Calculated properties

formula, symmetry, system, theory, remark, result, observed
SnGe4C, No. 156, -, HSE06, doubtful: it includes the strain energy of another functional's geometry, energy of formation 0.58 eV/atom, -
V3Te4, No. 176, -, HSE06, without LO-TO splitting, top optical phonon 324 cm-1, -
WFe3, No. 221, -, PBEsol, -, density of states within about 0.2 eV of the Fermi level 1.058 states/eV per atom; mean Fermi velocity 3.089 10⁵ m/s; spin polarisation near the Fermi level -44.69 %; largest spin moment on one atom 0.663 μB, -
Hf2Al, No. 38, -, AM05, -, density of states within about 0.4 eV of the Fermi level 0.692 states/eV per atom, -
K2SrMg2S4, No. 12, -, HSE06, -, lowest optical phonon at the zone centre (negative if imaginary) 48.48 cm⁻¹, -
SrMgAg5, No. 119, -1.5% uniaxial strain along [001], PET-OMAD-S (machine-learned potential), without LO-TO splitting, top optical phonon 289 cm-1, -
Pb2ZnSSe2, No. 156, -, LDA, doubtful: it includes the strain energy of another functional's geometry, energy of formation -0.39 eV/atom, -
CsVN2, No. 227, -, N12-SX, -, calculated smallest direct gap 1.325 eV, -
anatase-type ZrO2, -, -1.2% biaxial strain in the (110) plane, HSE06, -, calculated smallest direct gap 5.723 eV, "unstrained ZrO2 (monoclinic, P21/c): smallest direct gap = 5.3 eV (electron energy loss spectroscopy)"
LiAlTe2, No. 122, -, HSE06, -, calculated band gap 3.13 eV, -
Hf2Te3Se, No. 8, -, MS1, -, density of states within about 0.4 eV of the Fermi level 0.201 states/eV per atom, -
KNaTa2O6, No. 225, -1.5% biaxial strain in the (001) plane, r2SCAN, -, "energy relative to the unstrained cell 10.19 meV/atom; mean in-plane stress, positive in tension -8.647 GPa", -
Li3N, No. 221, -1% uniaxial strain along [001], PBEsol, -, volume 14.2 Å³/atom, unstrained Li3N (P6/mmm): volume = 11.36 Å³/atom (diffraction)
TaO, No. 166, at 8 GPa, PBEsol+SOC, -, density of states within about 0.2 eV of the Fermi level 0.419 states/eV per atom; mean Fermi velocity 7.643 10⁵ m/s, -
GaAl3N3P, No. 8, -3% biaxial strain in the (010) plane, r2SCAN, -, lattice constant a 11.80 Å; lattice constant b 3.381 Å; lattice constant c 5.566 Å; density 3.756 g/cm³; mean distance to the nearest neighbour 1.940 Å; shortest distance from P to its first shell of neighbours 2.175 Å, -
SrPbHf2S6, Imm2, -, r2SCAN, -, volume 23.6 Å³/atom, -
AgNi3Al4, Cmmm, -, PBEsol, -, elastic Debye temperature 432.9 K, -
La4PAsSb2, No. 10, -, HSE06, -, density of states within about 0.2 eV of the Fermi level 0.058 states/eV per atom; shear modulus (Hill average) 39.31 GPa; Young's modulus (Hill average) 97.80 GPa; Poisson's ratio (Hill average) 0.244; longitudinal speed of sound in a polycrystal 4.417 km/s; transverse speed of sound in a polycrystal 2.570 km/s, -
ScSn2TaO6, No. 38, -, PBEsol, -, bulk modulus 111 GPa, -
Pd3Al, No. 221, on the lattice of Pd3In, HSE06, -, lowest optical phonon at the zone centre (negative if imaginary) 70.82 cm⁻¹, -
LiZrSe2, No. 164, -, PBEsol, -, "resistivity times mean free path, ρλ (in the basal plane) 12.38 10⁻¹⁶ Ω m²; resistivity times mean free path, ρλ (along c) 42.42 10⁻¹⁶ Ω m²", -
Ga9NAs8, No. 157, +1.6% biaxial strain in the (10-10) plane, PBEsol, -, volume 21.6 Å³/atom, -
IrMnTe4, No. 10, -, N12, doubtful: it includes the strain energy of another functional's geometry, energy of formation -0.17 eV/atom, -
Ba5Au2O8, No. 139, -, MACE-MPA-0 (machine-learned potential), without LO-TO splitting, top optical phonon 509 cm-1, -